Experiment gives LaCoO3 (Pm-3m) a volume of 11.15 Å³/atom (diffraction). r²SCAN+U gives LaCoO3 [R-3c] a volume of 11.2 Å³ per atom.
r²SCAN+rVV10 gives Y4GeTe4 [C2/m, #12] a volume of 31.1 Å³ per atom.
In the lab, BaVS3 (P63/mmc) shows a volume of 21.97 Å³/atom (diffraction). r2SCAN gives hexagonal BaVS3 [P63/mmc] a volume of 22.4 Å³ per atom.
r2SCAN gives Sr2IrNbO6 [C2/m] a volume of 12.6 Å³ per atom.
r2SCAN gives MgZn2O3 (magnesium zinc oxide) [Imm2, #44] a volume of 11.8 Å³ per atom.
r2SCAN predicts that LaSnSbO6 [P312, #149] has a volume of 14.3 Å³ per atom.
r2SCAN predicts that MgP2 [P43212] has a volume of 23.1 Å³ per atom.
r2SCAN gives NaTaN2 [R-3m] a volume of 11.9 Å³ per atom.
r2SCAN predicts that LaVOS2 [C2/m] has a volume of 17.6 Å³ per atom.
r²SCAN+U gives MgFeGaO4 (magnesium iron gallium oxide) [Imma, #74] a volume of 10.6 Å³ per atom.
r²SCAN+U predicts that InMoF6 (indium molybdenum fluoride) [R-3, #148] has a volume of 14.4 Å³ per atom.
r2SCAN predicts that NaBa3SbO6 [R-3c, #167] has a volume of 16.6 Å³ per atom.